Relaxed structures from a DFT study of vanadium (V, which isn't a vacancy) on Si's site in SiC (F-43m)

They can include metastable forms and reference structures, such as a clean host or a free molecule. Learned potentials proposed many of the starting structures, and made any amorphous part.

A periodic cell (C36Si35V, charge -3, net moment 4 μB), relaxed in HSE06 with forces of up to 0.14 eV/Å left:
72
Lattice="0 -4.3567 8.7134 8.7134 0 4.3567 -4.3567 8.7134 0" pbc="T T T"
C -1.087 3.273 1.093
C 1.179 1.171 1.166
Si 2.19 0.018 2.178
Si 0.015 2.179 2.171
Si -2.173 4.36 2.177
Si 2.189 4.357 2.183
Si -0.003 6.537 2.181
C 1.095 -1.085 3.27
C -1.085 1.1 3.265
C 3.287 1.09 3.284
C 1.091 3.286 3.279
C -1.088 5.445 3.271
C 3.26 5.449 3.271
C 1.082 7.627 3.268
Si -0.003 0.012 4.344
Si 6.541 2.186 4.346
Si 4.364 0.005 4.365
V 8.701 0.004 4.357
Si -2.17 2.176 4.358
Si 2.185 2.185 4.352
Si -0.001 4.356 4.359
Si 4.345 4.37 4.356
Si -2.179 6.535 4.358
Si 2.178 6.539 4.371
C 3.269 -1.09 5.446
C 1.095 1.092 5.444
C -1.079 3.266 5.429
C 3.265 3.27 5.449
C -3.27 5.442 5.444
C 1.074 5.433 5.449
C 5.448 1.092 5.451
C 5.444 5.442 5.45
C 3.183 7.537 5.531
Si -0.02 -2.17 6.527
Si 4.354 -2.181 6.538
Si 2.179 -0.004 6.536
Si 6.546 -0.007 6.534
Si -0.009 2.173 6.532
Si 4.355 2.18 6.533
Si -2.178 4.338 6.535
Si 2.178 4.356 6.539
Si 4.342 6.534 6.543
C 1.097 -1.097 7.624
C 5.431 -1.089 7.629
C -1.073 1.068 7.627
C 3.266 1.087 7.621
C -3.183 3.18 7.551
C 1.084 3.259 7.622
C 5.447 3.264 7.625
C -1.092 5.44 7.616
C 3.267 5.428 7.641
Si 2.194 -2.179 8.728
Si 6.534 -2.177 8.712
Si 0.004 -0.01 8.712
Si 4.359 0.002 8.711
Si -2.17 2.172 8.704
Si 2.182 2.176 8.714
Si 4.349 4.348 8.722
Si -0.015 4.356 8.704
C 5.427 -3.273 9.783
C 3.283 -1.069 9.8
C 7.626 -1.072 9.778
C 1.092 1.085 9.805
C 5.444 1.08 9.787
C -1.084 3.263 9.804
C 3.263 3.258 9.804
Si 4.356 -2.172 10.89
Si 6.538 0 10.889
Si 4.365 2.177 10.898
Si 2.179 4.371 10.892
C 7.538 -3.18 11.899
C 5.429 -1.069 11.984

A periodic cell (C36Si35V, charge -3, net moment 4 μB), relaxed in DD-RSH-CAM with forces of up to 0.13 eV/Å left:
72
Lattice="0 -4.3567 8.7134 8.7134 0 4.3567 -4.3567 8.7134 0" pbc="T T T"
C -1.086 3.272 1.091
C 1.179 1.173 1.168
Si 2.191 0.019 2.181
Si 0.016 2.183 2.175
Si -2.172 4.361 2.176
Si 2.191 4.359 2.184
Si -0.004 6.539 2.181
C 1.094 -1.085 3.269
C -1.084 1.099 3.262
C 3.287 1.091 3.284
C 1.092 3.288 3.28
C -1.088 5.445 3.27
C 3.261 5.451 3.272
C 1.083 7.628 3.269
Si -0.003 0.013 4.344
Si 6.539 2.188 4.344
Si 4.362 0.005 4.366
V 8.703 0.004 4.359
Si -2.168 2.176 4.357
Si 2.186 2.185 4.354
Si -0.002 4.357 4.359
Si 4.345 4.37 4.356
Si -2.179 6.535 4.358
Si 2.175 6.536 4.373
C 3.268 -1.091 5.446
C 1.095 1.091 5.444
C -1.078 3.265 5.428
C 3.266 3.27 5.449
C -3.271 5.441 5.444
C 5.444 5.443 5.449
C 5.45 1.091 5.45
C 1.073 5.431 5.451
C 3.182 7.536 5.531
Si -0.022 -2.169 6.525
Si 4.351 -2.182 6.538
Si 2.18 -0.004 6.537
Si 6.544 -0.01 6.536
Si -0.008 2.173 6.532
Si 4.355 2.179 6.533
Si -2.176 4.337 6.532
Si 2.179 4.354 6.539
Si 4.34 6.531 6.545
C -3.183 3.18 7.55
C 1.096 -1.098 7.625
C 5.429 -1.091 7.63
C -1.072 1.068 7.626
C 3.266 1.087 7.621
C 1.084 3.259 7.623
C 5.448 3.264 7.624
C -1.094 5.439 7.617
C 3.267 5.426 7.642
Si 2.195 -2.177 8.73
Si 6.534 -2.178 8.712
Si 0.005 -0.009 8.712
Si 4.359 0.001 8.711
Si -2.168 2.171 8.702
Si 2.183 2.177 8.715
Si 4.349 4.347 8.72
Si -0.015 4.356 8.704
C 5.426 -3.272 9.782
C 3.283 -1.068 9.801
C 7.625 -1.072 9.777
C 1.092 1.086 9.806
C 5.446 1.079 9.785
C -1.086 3.264 9.803
C 3.264 3.259 9.805
Si 4.355 -2.171 10.89
Si 6.539 0.001 10.888
Si 4.367 2.175 10.895
Si 2.177 4.373 10.89
C 7.537 -3.18 11.899
C 5.428 -1.068 11.983
